Computed values

TiNiSi-type CoMnGe (sheared by +3.38% between the [100] and [001] axes) was studied in PBEsol+DMFT, where its theoretical bandgap energy equals 0.00 eV.
Zr2Te (space group Cmcm) ((010) plane strained biaxially by -3%) was studied in DFT (r2SCAN), where its maximum first-shell bond length around zirconium equals 3.183 Å and its strain perpendicular to the (010) plane equals 2.528 %.
Sn2In3Ni4Sb (space group P3m1) ((0001) plane strained biaxially by -1.2%) was studied in DFT-PBEsol, where its volume equals 18.1 Å3/atom.
Within hybrid DFT (HSE06), MnLiNaS2 (space group Cm) is found to have an elastic-constant Debye temperature TD of 357.9 K.
Within DFT-PBEsol, aluminium arsenide (space group I4/mmm) is found to have a volume of 18.2 Å3/atom. In experiments on AlAs (F-43m), the volume is 22.67 Å³/atom (diffraction).
SnWZrS6 (space group P3m1) was studied in hybrid DFT (HSE06) (remark: doubtful: it includes the strain energy of another functional's geometry), where its formation energy per atom equals -0.78 eV/atom.
AlTa2C MAX phase (space group P63/mmc) (at 15 GPa) was studied in DFT-PBEsol, where its volume equals 13.2 Å3/atom.
Within hybrid DFT (HSE06), chalcopyrite copper aluminium disulphide (space group I-42d) ((110) plane strained biaxially by -2%) is found to have a theoretical bandgap energy of 3.00 eV. Experimentally, unstrained CuAlS2 (chalcopyrite, I-42d) has a band gap of 3.5 eV.